Computed values

Calculations on Ba2PdGe in R3m with HSE06 hybrid DFT yield an atomic volume of 40 Å³ per atom. Calculations on CdHgZn5Te7 in R3m, No. 160 with MACE-MPA-0+D3(BJ) (machine-learned potential) yield an atomic volume of 30 Å³ per atom. With r2SCAN+D3(BJ), we obtain for MgSnBr6 in R-3, No. 148 (+1.5% isotropic strain within the (0001) plane) an atomic volume of 29 Å³ per atom. In experiments on MgV2O6 (C2/m), the volume is 11.28 Å³/atom (diffraction). With r2SCAN meta-GGA, we obtain for MgV2O6 in C2/m, No. 12 an atomic volume of 13 Å³ per atom. Calculations on Be2Cd2HgTe5 in R3m with GGA-PBEsol yield an atomic volume of 29 Å³ per atom. Calculations on SrAg2Zn2 in I4/mmm, No. 139 with r2SCAN meta-GGA yield an atomic volume of 22 Å³ per atom. With PET-OMAD-S (machine-learned potential), we obtain for SrCuAs in P63/mmc, No. 194 an atomic volume of 22 Å³ per atom. Calculations on SrMgLa2 in Fm-3m, No. 225 with optB88-vdW yield an atomic volume of 36 Å³ per atom. With GFN1-xTB (tight binding), we obtain for ordered In0.6Al0.4P0.8Sb0.2 in R3m, No. 160 an atomic volume of 25 Å³ per atom. When unstrained SrO (Fm-3m) is measured, the volume is 17.01 Å³/atom (diffraction). With r2SCAN meta-GGA, we obtain for rock salt SrO ([111] axis strained uniaxially by -2.4%) an atomic volume of 17 Å³ per atom. With r2SCAN+D3(BJ), we obtain for Cs2SnBrCl3I2 in Fmm2, No. 42 an atomic volume of 36 Å³ per atom. With optB88-vdW, we obtain for K3Ta2AsO9 in P-3m1 an atomic volume of 12 Å³ per atom. Calculations on ordered ZnS0.4Se0.2Te0.4 in R3m, No. 160 with PET-OMat-S (machine-learned potential) yield an atomic volume of 25 Å³ per atom. With r2SCAN meta-GGA, we obtain for HfPt2Ni in P4/mmm, No. 123 an atomic volume of 15 Å³ per atom. With PET-MAD-S 1.6 (machine-learned potential), we obtain for Ta4NbW in C2/m, No. 12 an atomic volume of 18 Å³ per atom. Calculations on LaAl3 in Pmmn with r2SCAN meta-GGA yield an atomic volume of 22 Å³ per atom. In experiments on LaSCl (Pbcm), the volume is 28.01 Å³/atom (diffraction). With r2SCAN meta-GGA, we obtain for LaSCl in Pnma, No. 62 an atomic volume of 24 Å³ per atom. Calculations on ordered Sn0.6Si0.2Ge0.2 in R3m, No. 160 with optB88-vdW yield an atomic volume of 31 Å³ per atom. With AM05, we obtain for B2Al4P5As in P3m1, No. 156 (-0.75% isotropic strain within the (0001) plane) an atomic volume of 18 Å³ per atom. With GGA-PBEsol, we obtain for Fr2ZnF5 in P4/mmm, No. 123 ([110] axis strained uniaxially by -1%) an atomic volume of 22 Å³ per atom. With EAM (force field), we obtain for MgAu2Al in Fm-3m, No. 225 an atomic volume of 18 Å³ per atom. With GGA-PBEsol, we obtain for HgIn4Sb4S in R3m, No. 160 an atomic volume of 33 Å³ per atom. Measurements on InFeO3 (P63/mmc) at ambient pressure find a volume of 11.67 Å³/atom (296 K, diffraction). With GGA-PBEsol, we obtain for hexagonal InFeO3 (at a pressure of 3 GPa) (remark: not the ground state; doubtful) an atomic volume of 11 Å³ per atom. Calculations on Mn2SnS4 in Cmmm with MACE-MPA-0 (machine-learned potential) yield an atomic volume of 20 Å³ per atom.